Computed values

cesium magnesium chloride (P6_3/mmc, no. 194) / G₀W₀@r2SCAN / calculated E_g (G0W0) 8.58 eV [experiment: band gap = 8.5 eV]
β-lithium metatitanate (C2/c, no. 15) / DD-r2SCANH / calculated VBM–CBM gap 5.63 eV
HfO2:Zr (2 nm, uncomplexed Zr) on SiO2 (1.3 nm) / VASP (HSE06 single points, Freysoldt) / E_binding 0.000 eV / log10 ΔV_T [mV] -0.826 / log₁₀ of the gate current density J_g in A/cm² -2.95 / base-10 logarithm of the telegraph noise in µV 1.96
WOs3B4 (P-6m2, no. 187) / DFT-r2SCAN / net magnetic moment μ 0.00 Bohr magnetons per atom